Computed values

Compound & Symmetry & Functional & Result & experiment \\
\hline
Ba2CuTeO6 & I4/mmm & r2SCANh & calculated lowest direct bandgap 2.66 eV; crystallographic density D$_x$ 6.91 g/cc; E$_{hull}$ (compound itself excluded from the hull) -19 meV atom⁻¹ & - \\
LiCaBO3 & Pbca & HSE & calculated lowest direct bandgap 7.04 eV & - \\
Ba8Bi4O17 & Cm & HSE & calculated lowest direct bandgap 1.90 eV & - \\
Sr3Bi2O6 & I4/mmm & HSE & calculated lowest direct bandgap 1.56 eV & - \\
NaCuHfSe$_3$ & No. 62 & HSE & calculated lowest direct bandgap 1.06 eV; calculated band-gap energy (incl. SOC) 1.01 eV & NaCuHfSe3 (P21/m): band gap = 1.3 eV (powder, diffuse reflectance) \\
shirokshinite (KNaMg$_2$Si$_4$O$_{10}$F$_2$) & - & HSE & calculated lowest direct bandgap 7.27 eV & - \\
Sr$_6$P$_3$N & No. 148 & HSE & calculated lowest direct bandgap 1.76 eV & - \\
α-GeSe & - & HSE06+D3 & calculated lowest direct bandgap 1.41 eV; calculated band-gap energy (incl. SOC) 1.35 eV; crystallographic density D$_x$ 5.42 g/cc; E$_{hull}$ (compound itself excluded from the hull) -42 meV atom⁻¹ & smallest direct gap = 1.15 eV (single crystal, room-temperature absorption), band gap = 1.16 eV (orthorhombic), density = 5.6 g/cm³ \\
Ba3Al2O5F2 & I4/mmm & HSE & calculated lowest direct bandgap 5.49 eV & - \\
BiInSeS$_2$ & No. 11 & HSE & calculated lowest direct bandgap 2.01 eV; calculated band-gap energy (incl. SOC) 1.28 eV & - \\
InAl2P3 & Cc & HSE & calculated lowest direct bandgap 2.50 eV & - \\
PbFCl-type SrClF & - & HSE & calculated lowest direct bandgap 7.36 eV & - \\
B1 CrN & - & r²SCAN & calculated lowest direct bandgap 0.65 eV & - \\
ZnSnAsP & No. 24 & HSE & calculated lowest direct bandgap 1.20 eV & - \\
BaYAgTe3 & Cmcm & HSE06+D3 & calculated lowest direct bandgap 1.59 eV; calculated band-gap energy (incl. SOC) 0.94 eV; crystallographic density D$_x$ 6.56 g/cc; E$_{hull}$ (compound itself excluded from the hull) -44 meV atom⁻¹ & - \\
Te$_2$O$_5$ & No. 4 & HSE & calculated lowest direct bandgap 3.37 eV & - \\
Li4AgF5 & C2/m & HSE & calculated lowest direct bandgap 4.97 eV & - \\
LiCaN & No. 62 & HSE & calculated lowest direct bandgap 2.40 eV & - \\
Na2MnO3 & C2/m & HSE & calculated lowest direct bandgap 3.94 eV; crystallographic density D$_x$ 4.01 g/cc; E$_{hull}$ (compound itself excluded from the hull) -24 meV atom⁻¹ & - \\
CdAs$_2$ & No. 98 & HSE & calculated lowest direct bandgap 1.49 eV & - \\
Sr$_2$Sc$_2$O$_5$ & No. 12 & HSE & calculated lowest direct bandgap 5.29 eV; calculated band-gap energy (incl. SOC) 5.26 eV & - \\
InGa$_2$AlO$_6$ & No. 15 & r²SCAN & calculated lowest direct bandgap 2.79 eV & - \\
Ba$_2$HOI & No. 67 & HSE & calculated lowest direct bandgap 4.63 eV & - \\
chalcopyrite ZnGeSb$_2$ & - & HSE & calculated lowest direct bandgap 0.51 eV & - \\